Simulation summary

Crystal & Symmetry & Case & Functional & Remark & Result & measured \\
\hline
Cu₆FeGeS₈ & F4̄3m & - & DFT-PBEsol & - & lattice constant a 10.36 Å; density 4.577 g/cm^3; mean nearest-neighbor separation 2.225 Å; shortest S–neighbor distance in the first coordination shell 2.178 Å; longest S bond length in the first coordination shell 2.267 Å & - \\
Li6O2ClBr & P4/mmm & - & DFT-PBE & - & lattice constant a 3.936 Å; unit-cell parameter c 7.876 Å; density 2.572 g/cm^3; mean nearest-neighbor separation 2.120 Å & - \\
Pt₅PdGe₂Si & Amm2 & - & DFT-r2SCAN & - & lattice constant a 3.624 Å; lattice constant b 11.42 Å; unit-cell parameter c 6.558 Å; density 15.35 g/cm^3; mean nearest-neighbor separation 2.487 Å; shortest Pt–neighbor distance in the first coordination shell 2.454 Å & - \\
TiWO5 & Pmc21 & - & DFT-PBE & - & lattice constant a 3.493 Å; lattice constant b 5.573 Å; unit-cell parameter c 11.92 Å; density 4.460 g/cm^3; mean nearest-neighbor separation 1.818 Å & - \\
CoNiCu & Fmm2 & - & DFT-PBE & - & lattice constant a 2.609 Å; lattice constant b 4.148 Å; unit-cell parameter c 12.61 Å; density 8.820 g/cm^3; mean nearest-neighbor separation 2.426 Å & - \\
Cu₂InAlO₄ & Imm2 & +0.5% equibiaxial strain in (100) & DFT-PBE & - & lattice constant a 3.088 Å; lattice constant b 23.13 Å; unit-cell parameter c 5.510 Å; density 5.618 g/cm^3; mean nearest-neighbor separation 1.918 Å; shortest Al–neighbor distance in the first coordination shell 1.930 Å & - \\
Cr₄HfVC₄ & C2/m & - & DFT-PBE & - & lattice constant a 13.82 Å; lattice constant b 2.953 Å; unit-cell parameter c 5.128 Å; density 7.739 g/cm^3; mean nearest-neighbor separation 1.994 Å; lattice parameter β (conventional cell) 95.43 deg & - \\
Sc₄InN₅ & Immm & - & DFT-PBEsol & - & lattice constant a 3.198 Å; lattice constant b 4.511 Å; unit-cell parameter c 15.91 Å; density 5.276 g/cm^3; mean nearest-neighbor separation 2.223 Å; shortest N–neighbor distance in the first coordination shell 2.197 Å & - \\
Mo2Co & Fm-3m & - & DFT-PBE & not the ground state & lattice constant a 5.736 Å; density 8.830 g/cm^3; mean nearest-neighbor separation 2.484 Å; shortest Co–neighbor distance in the first coordination shell 2.484 Å; longest Co bond length in the first coordination shell 2.484 Å & - \\
perovskite Ti₃AlC & - & - & DFT-PBEsol & - & lattice constant a 4.143 Å; density 4.265 g/cm^3; mean nearest-neighbor separation 2.243 Å & a = 4.156 Å (powder) \\
GeSi₂O₆ & C222 & at 3 gigapascals & DFT-PBEsol & - & lattice constant a 5.105 Å; lattice constant b 8.928 Å; unit-cell parameter c 5.644 Å; density 2.902 g/cm^3; mean nearest-neighbor separation 1.622 Å; ⟨dNN⟩ (Ge site, 4-fold coordination) 1.723 Å & - \\
HfSSe & P3m1 & at 2 gigapascals & PBE+D3(BJ) & - & lattice constant a 3.621 Å; unit-cell parameter c 5.752 Å; density 7.360 g/cm^3; mean nearest-neighbor separation 2.566 Å; shortest Hf–neighbor distance in the first coordination shell 2.522 Å; longest Hf bond length in the first coordination shell 2.654 Å & - \\
RuCo₂NiSi₈ & P2/m & +1% equibiaxial strain in (001) & DFT-PBEsol & - & lattice constant a 6.714 Å; lattice constant b 3.839 Å; unit-cell parameter c 6.600 Å; density 5.230 g/cm^3; mean nearest-neighbor separation 2.313 Å; shortest Co–neighbor distance in the first coordination shell 2.268 Å & - \\
Ta₄WTiC₆ & C2/m & +2.4% equibiaxial strain in (100) & DFT-r2SCAN & - & lattice constant a 5.360 Å; lattice constant b 9.621 Å; unit-cell parameter c 5.555 Å; density 12.69 g/cm^3; mean nearest-neighbor separation 2.222 Å; shortest W–neighbor distance in the first coordination shell 2.233 Å & - \\
calcite-type zinc carbonate & - & +0.5% equibiaxial strain in (0001) & DFT-PBEsol & - & lattice constant a 4.688 Å; unit-cell parameter c 14.80 Å; density 4.433 g/cm^3; mean nearest-neighbor separation 1.458 Å; shortest Zn–neighbor distance in the first coordination shell 2.111 Å; longest Zn bond length in the first coordination shell 2.111 Å & unstrained ZnCO3 (smithsonite, R-3c): a = 4.66, c = 14.99 Å; unstrained ZnCO3 (trigonal, R-3c): density 4398 kg/m³ (298 K) \\
NaNi5O6 & C2/m & - & PBE+U & - & lattice constant a 5.213 Å; lattice constant b 9.023 Å; unit-cell parameter c 5.200 Å; lattice parameter β (conventional cell) 109.6 deg & - \\
cubic tin dioxide & Pa3̄ & at 2 gigapascals & DFT-PBE & - & lattice constant a 5.140 Å; density 7.373 g/cm^3; mean nearest-neighbor separation 2.099 Å; shortest O–neighbor distance in the first coordination shell 2.099 Å; longest O bond length in the first coordination shell 2.099 Å; volumetric strain -0.995 % & SnO2 (phase not stated) at ambient pressure: density 6950 kg/m³ (tetragonal) \\
tungsten mononitride & P6₃mc & -1% [0001] uniaxial strain & DFT-PBEsol & - & lattice constant a 5.696 Å; unit-cell parameter c 5.682 Å; density 16.46 g/cm^3; mean nearest-neighbor separation 2.153 Å; shortest W–neighbor distance in the first coordination shell 2.142 Å; longest W bond length in the first coordination shell 2.207 Å & unstrained WN (phase not stated): density 15940 kg/m³ \\
SnHgSeTe & Pmm2 & +1.5% uniaxial strain along [010] & DFT-r2SCAN & - & lattice constant a 4.427 Å; lattice constant b 5.856 Å; unit-cell parameter c 4.514 Å; density 7.462 g/cm^3; mean nearest-neighbor separation 2.848 Å; shortest Se–neighbor distance in the first coordination shell 2.730 Å & - \\
W₃MoS₈ & P6̄m2 & at 3 gigapascals & PBE+D3(BJ) & - & lattice constant a 3.128 Å; unit-cell parameter c 23.50 Å; density 7.539 g/cm^3; mean nearest-neighbor separation 2.396 Å; shortest S–neighbor distance in the first coordination shell 2.390 Å; longest S bond length in the first coordination shell 2.398 Å & - \\
PbSnO₂ & P4mm & - & PBE+D3(BJ) & - & lattice constant a 3.919 Å; unit-cell parameter c 4.859 Å; density 7.966 g/cm^3; mean nearest-neighbor separation 2.256 Å & - \\
In₂Ga₂P₂SbAs & Pm & Pm atomic arrangement with 46% mixed pairs & DFT-r2SCAN & - & lattice constant a 6.846 Å; lattice constant b 4.153 Å; unit-cell parameter c 7.216 Å; density 5.081 g/cm^3; mean nearest-neighbor separation 2.473 Å & - \\
InAl3P2As2 & R3m & at 2 GPa & DFT-PBEsol & - & lattice constant a 3.981 Å; unit-cell parameter c 77.95 Å; density 3.795 g/cm^3; mean nearest-neighbor separation 2.397 Å; shortest In–neighbor distance in the first coordination shell 2.481 Å; longest In bond length in the first coordination shell 2.601 Å & - \\
NiPtAg₂Cu₄ & P4/mmm & -2.4% equibiaxial strain in (001) & DFT-PBEsol & - & lattice constant a 4.162 Å; unit-cell parameter c 11.90 Å; density 11.66 g/cm^3; mean nearest-neighbor separation 2.545 Å; shortest Pt–neighbor distance in the first coordination shell 2.585 Å; longest Pt bond length in the first coordination shell 3.122 Å & - \\